{"formula": "Mn2As", "sg": "P-62m", "xc": "optB86b-vdW", "remark": "doubtful: it includes the strain energy of another functional's geometry", "formation energy per atom [eV per atom]": -0.12}
{"formula": "nitratine (NaNO3)", "case": "under biaxial strain of -1% in the (0001) plane", "experimental value": "NaNO3 (R-3c): highest zone-centre phonon 1384 cm⁻¹ (powder, film, micro-Raman)", "xc": "PBE", "remark": "without LO-TO splitting", "highest Γ-point phonon frequency [1/cm]": 1370}
{"formula": "SnSi3", "sg": "P-4m2", "xc": "HSE06", "calculated energy gap [eV]": 0.78}
{"formula": "BiAgBa", "sg": "P6_3/mmc", "case": "P = 0.5 GPa", "xc": "PBEsol", "remark": "without LO-TO splitting", "highest Γ-point phonon frequency [1/cm]": 132}
{"formula": "chalcopyrite GaLiTe2", "xc": "PBEsol", "remark": "doubtful", "electron effective mass [m_e]": 0.50}
{"formula": "SnGeSSe", "sg": "Pm", "case": "+2% (001) biaxial strain, out-of-plane dimension fixed", "xc": "HSE06@PBE", "calculated energy gap [eV]": 1.35}
{"formula": "h-BN", "sg": "P6_3/mmc", "case": "under biaxial strain of -4.5% in the (0001) plane", "experimental value": "unstrained BN (hexagonal, P63/mmc): band gap 5.96 eV (quasi-direct)", "xc": "HSE06@PBE", "calculated energy gap [eV]": 5.23}
{"formula": "GaAl3PAs3", "sg": "R3m", "case": "-2% biaxial strain in the (0001) plane", "xc": "PBE", "average volume per atom [A^3/atom]": 22.2}
{"formula": "Nb2SnPtSe8", "sg": "P3m1", "xc": "rev-vdW-DF2", "ρ_calc [g/cm³]": 6.818, "average nearest-neighbour interatomic distance [Å]": 2.621, "unit cell dimension a [Å]": 3.646, "lattice parameter c [Å]": 23.93, "mean bond length between the Nb site and its 6 nearest neighbours [Å]": 2.642}
{"formula": "Ti3ZrO8", "sg": "P-4m2", "case": "-3.6% (110) biaxial strain, out-of-plane dimension fixed", "xc": "rev-vdW-DF2", "strain energy E_s [meV per atom]": 40.59, "average in-plane stress (tensile positive) [GPa]": -15.54}
{"formula": "Ge7Si", "sg": "P3m1", "case": "under uniaxial strain of -2.25% in the [11-20] direction, other dimensions fixed", "xc": "r²SCAN0", "calculated energy gap [eV]": 1.45}
{"formula": "LaTe", "sg": "Fm-3m", "case": "with the lattice vectors of LaSe", "xc": "PBE", "average nearest-neighbour interatomic distance [Å]": 3.052, "mean bond length between the Te site and its 6 nearest neighbours [Å]": 3.052}
{"formula": "AlBNSb", "sg": "P-6m2", "xc": "PET-OMAD-S+D3(BJ) (machine-learned potential)", "average volume per atom [A^3/atom]": 15.1}
{"formula": "SnGeO4", "sg": "P-42_1m", "xc": "PBE", "average volume per atom [A^3/atom]": 11.2}
{"formula": "Ni6CuAl", "sg": "P4/mmm", "case": "+3.6% shear strain between [001] and [110]", "xc": "MACE-MPA-0 (machine-learned potential)", "strain energy E_s [meV per atom]": 5.611, "τ_shear [GPa]": 4.448}
{"formula": "HfGeO4", "sg": "I-4m2", "case": "P = 6 GPa", "xc": "PBEsol", "ρ_calc [g/cm³]": 7.253, "average nearest-neighbour interatomic distance [Å]": 1.915}
{"formula": "sperrylite (PtAs2)", "xc": "PBE", "lowest optical phonon frequency at Γ (imaginary shown as negative) [1/cm]": 97.39}
{"formula": "Mg2HgZnO4", "sg": "P4/mmm", "xc": "r²SCAN+rVV10", "remark": "doubtful: it includes the strain energy of another functional's geometry", "formation energy per atom [eV per atom]": -1.79}
{"formula": "CdGe2SnTe5", "sg": "P3m1", "case": "with the lattice vectors of CuGe2SnTe5", "xc": "optB88-vdW", "average DOS within approximately ±0.2 eV of the Fermi level [states/eV per atom]": 0.669}
{"formula": "NaSrGa6", "sg": "P4/mmm", "xc": "MACE-MPA-0 (machine-learned potential)", "elastic stiffness constant C44 [GPa]": 24.55, "ν_VRH": 0.277, "polycrystalline longitudinal sound velocity [km s⁻¹]": 3.405, "shear sound speed (polycrystalline) [km s⁻¹]": 1.893, "Θ_D (elastic) [K]": 225.4}
{"formula": "Bi2FeAlO6", "sg": "R3", "case": "+2.25% uniaxial strain along [0001]", "xc": "LDA", "remark": "not the ground state", "largest single-site spin moment (m_max) [μB]": 4.086}
{"formula": "MoS3", "case": "sheet, +1.5% uniaxial strain along a shortest lattice vector", "xc": "HSE06", "remark": "doubtful: the cells may differ in a second way, such as a distortion that only some of them made, so their differences needn't come from the stated change", "E_vac − E_VBM [eV]": 7.08}
{"formula": "Mo3WS7Se", "sg": "P3m1", "case": "under biaxial strain of +1% in the (0001) plane", "xc": "PBE+D3(BJ)", "average volume per atom [A^3/atom]": 17.9}
{"formula": "AlAuFeMn", "sg": "F-43m", "case": "with the lattice vectors of MnFeNiAl", "xc": "PBE", "average DOS within approximately ±0.2 eV of the Fermi level [states/eV per atom]": 0.504, "Fermi-surface average of v_F [10⁵ m/s]": 3.985, "spin polarization near the Fermi level [%]": 17.85, "largest single-site spin moment (m_max) [μB]": 2.750}
{"formula": "Fe2CaS4", "sg": "I4_1/amd", "case": "P = 6 GPa", "xc": "HSEsol", "magnetization M [μB per atom]": 0.00}
{"formula": "CdSiSeTe2", "sg": "R3m", "case": "under biaxial strain of -2.4% in the (0001) plane", "xc": "LDA", "remark": "doubtful: the k-mesh, or the interpolation on it, may be too coarse", "average DOS within approximately ±0.2 eV of the Fermi level [states/eV per atom]": 0.368}
{"formula": "Al4YPr", "sg": "F-43m", "case": "under biaxial strain of +1% in the (001) plane", "xc": "PBE", "magnetization M [μB per atom]": 0.43}
{"formula": "HgCs2Br4", "sg": "P2_1", "experimental value": "HgCs2Br4 (Pnma): volume 40.61 Å³/atom (295 K, diffraction)", "xc": "PBEsol", "average volume per atom [A^3/atom]": 39.7}
{"formula": "SnSi3O8", "sg": "Immm", "xc": "PBE", "lowest optical phonon frequency at Γ (imaginary shown as negative) [1/cm]": -136.6}
{"formula": "TiVO4", "sg": "Cmmm", "case": "-1% uniaxial strain along [010]", "xc": "PBE", "longest Ti bond length in the first coordination shell [Å]": 1.999, "avg. transverse strain ε_T [%]": 0.126}
{"formula": "tetragonal rutile SnO2", "case": "+2% (001) biaxial strain, out-of-plane dimension fixed", "experimental value": "unstrained SnO2 (P42/mnm): band gap 3.6 eV (300 K, optical)", "xc": "PBEsol+D3(BJ)", "calculated lowest direct band-gap energy E_dir [eV]": 0.284}
{"formula": "Ga2AlAsSb2", "sg": "P3m1", "case": "+0.5% biaxial strain in the (0001) plane", "xc": "PBEsol", "lowest optical phonon frequency at Γ (imaginary shown as negative) [1/cm]": 40.87}